SbAsN₆ [R3] was studied in DFT-PBEsol (remark: doubtful), where its static dielectric constant equals 15.7.
Within DFT-PBEsol, PtZn2Cu4 [I4/mmm] is found to have a density of states within about 0.2 eV of the Fermi level of 0.202 states/eV per atom, a shear modulus (Hill average) of 65.82 GPa, a Young's modulus (Hill average) of 172.1 GPa, an elastic constant C11 of 266.4 GPa, an elastic constant C12 of 76.01 GPa and an elastic constant C13 of 110.3 GPa.
Al₃PtTi₂ [P3m1] was studied in BLYP, where its density of states within about 0.2 eV of the Fermi level equals 0.612 states/eV per atom.
VRuCoSi3 [R3m] (+2% biaxial strain in the (0001) plane) was studied in AM05, where its density of states within about 0.2 eV of the Fermi level equals 0.879 states/eV per atom.
Within PET-OMat-S (machine-learned potential), NbTa₅S₆ [P3̄1m] is found to have a bulk modulus of 192 GPa.
tetragonal WCaO₄ ([001] axis strained uniaxially by -2%) was studied in optB88-vdW, where its energy relative to the unstrained cell equals 1.875 meV/atom and its uniaxial stress, positive in tension equals -2.294 GPa.
Within DFT-PBEsol, TaGe2 [P6222] (at 10 GPa) is found to have a volume of 15.0 Å³/atom. In experiments on TaGe2 (P6222) at ambient pressure, the volume is 15.79 Å³/atom (diffraction).
Within DFT-r2SCAN, Zn₂MgSrSi₂ [P3̄m1] (remark: doubtful) is found to have a resistivity at 300 K of 74.9 μΩ cm.
HfS₃ [P2₁/m] (shear strain of +5.4% between the [100] and [010] directions) was studied in rVV10, where its energy relative to the unstrained cell equals 6.430 meV/atom and its shear stress equals 1.825 GPa.
PSe₂S₃F [P1] was studied in DFT (LDA) (remark: doubtful: it relaxed to a cell whose proportions differ from the given one's by over 8%), where its volume equals 21.1 Å³/atom.
scheelite-type WBaO₄ [I4₁/a] was studied in DFT-r2SCAN, where its lowest optical phonon at the zone centre (negative if imaginary) equals 62.19 cm⁻¹, its mean electronic relative permittivity equals 3.267, its long-wavelength refractive index (mean over directions) equals 1.808 and its birefringence (extraordinary less ordinary index) equals -0.001. Measurements on WBaO4 (I41/a) find a refractive index of 1.84.
SnMg₂SiN₄ [I4̄] was studied in DFT-PBEsol, where its formation energy equals -0.82 eV/atom.